First-principles data

formula & space group & system & experiment & theory & remark & cell volume per atom [Å³/atom] \\
\hline
Mg2ZnO3 & Cmcm & - & - & rigid-ion Morse (force field) & - & 11.1 \\
CsKAgSb & P21/m & -3.6% biaxial strain in the (001) plane & - & DFT (r2SCAN) & - & 37.3 \\
GaZn3ScSe6 & No. 160 & - & - & PBE0 & - & 23.8 \\
Ru3Pt & No. 221 & - & - & hybrid DFT (HSE06) & - & 13.6 \\
Cd2ZnTe3 & P3m1 & - & - & DFT (r2SCAN) & - & 33.0 \\
In2MgSeS3 & No. 1 & uniaxially strained by +1.2% along [100] & - & DFT (r2SCAN) & - & 26.5 \\
W2RuCu & Cmmm & - & - & rSCAN & - & 14.1 \\
Nb3HfCN3 & No. 156 & - & - & SevenNet-l3i5 (machine-learned potential) & - & 11.4 \\
SnNiO2 & No. 194 & - & - & DFT (LDA) & not the ground state; doubtful & 12.1 \\
Al3Fe4Ge & No. 123 & - & - & DFT (PBEsol) & - & 11.5 \\
AlNb & No. 187 & - & - & DFT (r2SCAN) & - & 17.2 \\
ErAgTe2 & No. 166 & - & - & hybrid DFT (HSE06) & - & 29.0 \\
Ni2V & No. 63 & - & Ni2V (Immm): volume 11.57 Å³/atom (diffraction) & DFT (PBEsol) & - & 11.1 \\
ZnPtBa2Sb2 & No. 38 & - & - & MACE-MPA-0 (machine-learned potential) & - & 31.2 \\
Sn2Ge5Si & No. 156 & uniaxially strained by +3% along [0001] & - & PET-OMat-S (machine-learned potential) & - & 27.1 \\
PtNiF6 & No. 148 & (10-10)-plane biaxial strain: -1.5% & unstrained PtNiF6 (R-3): volume 12.00 Å³/atom (diffraction) & r²SCAN+rVV10 & - & 11.4 \\
Ta2O5 & No. 59 & (001)-plane biaxial strain: -3% & unstrained Ta2O5 (Pmmm): volume 12.73 Å³/atom (diffraction) & PET-OMat-S (machine-learned potential) & - & 13.6 \\
FeSi2 & P4/mmm & -2.4% biaxial strain in the (001) plane & unstrained FeSi2 (P4/mmm): volume 12.47 Å³/atom (diffraction) & HISS & - & 11.3 \\
SrCdO2 & P3121 & - & - & PBEsol0+SOC & - & 17.3 \\
AlAcTe2 & No. 11 & - & - & r²SCAN+SOC & - & 31.8 \\
diamond-cubic Ge & No. 227 & external pressure of 2 GPa & Ge (Fd-3m) at ambient pressure: volume 22.63 Å³/atom (298 K, diffraction) & DFT (LDA) & - & 21.3 \\
GeSi3C4 & No. 115 & - & - & DFT (LDA) & - & 10.5 \\
MnPdNi10 & C2/m & - & - & DFT (PBEsol) & - & 10.9 \\
CoZr2Si2 & No. 71 & - & - & DFT (PBEsol) & - & 15.5 \\